DFT results

rhombohedral Sc₂CI₂ (#166) by HSE => computed band gap Eg 0.76 eV
trigonal Li₃InO₃ (#162) by r²SCAN => computed band gap Eg 3.65 eV
Cu4TeI2 (R3m), no spin by HSE06+D3 => computed band gap Eg 1.38 eV
orthorhombic SbOF₃ (#36) by HSE06+D3 => computed band gap Eg 4.58 eV
monoclinic Y₂BrF₅ (#14) by r²SCAN => computed band gap Eg 5.20 eV
rhombohedral Li₁₅Mg₂Ga₁₅O₃₂ (#166) by HSE => computed band gap Eg 5.71 eV
monoclinic cesium nitrite (#14) by HSE => computed band gap Eg 4.17 eV
rhombohedral La₂ZnO₃S (#160) by r²SCAN => computed band gap Eg 3.45 eV
orthorhombic LaBS₃ (#33) by HSE => computed band gap Eg 3.47 eV [lab value: band gap = 2.9 eV (powder, diffuse reflectance)]
trigonal Os₆B₆H (#157), spin polarization neglected by r²SCAN => computed band gap Eg 0.00 eV
rhombohedral NaMgAlH₆ (#146) by HSE => computed band gap Eg 3.10 eV
rhombohedral ZnPdF₆ (#148) by HSE => computed band gap Eg 3.92 eV
monoclinic indium antimonate (#13) by HSE => computed band gap Eg 3.01 eV
monoclinic thallium oxychloride (#12) by HSE => computed band gap Eg 1.79 eV
trigonal tripotassium sodium disulfate (#164) by DD-r2SCANH => computed band gap Eg 10.40 eV
monoclinic LiSi₅BO₁₂ (#3) by r²SCAN => computed band gap Eg 5.23 eV